Computed values

At the rev-vdW-DF2 level, WVSe2Te2 (#156) (at the lattice parameters of WMoSe2Te2) shows a magnetic moment per atom of 0.14 μB per atom.

According to PBEsol, Sn2GeSi (#160) has a DOS near EF (about ±0.2 eV) of 0.194 states/eV per atom.

According to r2SCAN, Cu2O (#224) ((110)-plane biaxial strain: -1.2%) (remark: without LO-TO splitting) has a highest optical phonon frequency at Γ of 663 1/cm. Measurements on unstrained Cu2O (cuprite, Pn-3m) find a highest zone-centre phonon of 605 cm⁻¹ (single crystal, infrared reflectance with Kramers-Kronig transformation).

At the r2SCAN level, Ti3Cu2Ag (#59) shows a DOS near EF (about ±0.4 eV) of 0.556 states/eV per atom.

According to PET-OMat-S (machine-learned potential), LiHgPO4 (Pnma) has a mean atomic volume of 12.6 Å³ per atom. As measured, LiHgPO4 (P-421m) has a volume of 12.14 Å³/atom (293 K, diffraction).

According to PBEsol, Au3InSb (#10) (+1.5% uniaxial strain parallel to [001]) has a largest In–ligand distance in the first coordination shell of 3.513 angstrom and an average strain perpendicular to the loading direction of -0.599 %.

At the PBE level, La2MnVO6 (#148) shows a calculated density of 6.415 g cm⁻³, a mean NN distance of 2.069 angstrom, an a-axis lattice constant of 5.671 angstrom, a c of 13.37 angstrom and a ⟨d⟩ from the V site to its 6 NNs of 1.975 angstrom.

According to PET-OMat-S (machine-learned potential), Hf4CP4 (I4/mmm) (-2.4% biaxial strain in the (001) plane) has an E(ε) − E(0) of 14.37 meV atom⁻¹ and a direction-averaged in-plane stress σip (positive for tension) of -4.206 GPa.

At the PW91 level, fcc Ir shows a mean atomic volume of 14.5 Å³ per atom. Experimentally, it has a volume of 14.15 Å³/atom (diffraction).

According to rev-vdW-DF2, Sr3Pt2S7 (C2/m) (at 1 GPa) (remark: doubtful) has a DOS near EF (about ±0.4 eV) of 0.465 states/eV per atom.

According to HSE06, NaH (Fm-3m) (+2% biaxial strain in the (001) plane, other dimensions held) has a computed minimum direct band gap of 5.662 eV.

According to PBE+D3(BJ), Se (#152) ((0001) in-plane biaxial strain of +3%, no out-of-plane cell relaxation) has an orientationally averaged effective hole mass (harmonic average) of 0.300 m_e, an E(ε) − E(0) of 5.241 meV atom⁻¹ and a direction-averaged in-plane stress σip (positive for tension) of 1.028 GPa. In experiments on unstrained Se (trigonal, P3121), the hole mass is 1.4 m_e (density-of-states).

At the r2SCAN+rVV10 level, Sn2Ge2SSe7 (#8) (remark: doubtful: it includes the strain energy of another functional's geometry) shows a heat of formation of -0.30 eV atom⁻¹.

According to PBEsol, AuCu3-type YIn3 (Pm-3m) has a bulk modulus B of 63 GPa.

According to rigid-ion Morse (force field), sillimanite (Al2SiO5) (Pnma) has a mean atomic volume of 10.0 Å³ per atom. Measurements on it find a volume of 10.38 Å³/atom (298 K, diffraction).

According to PBE, CsInTi2O6 (#121) (P = 4 GPa) has a mean atomic volume of 12.2 Å³ per atom.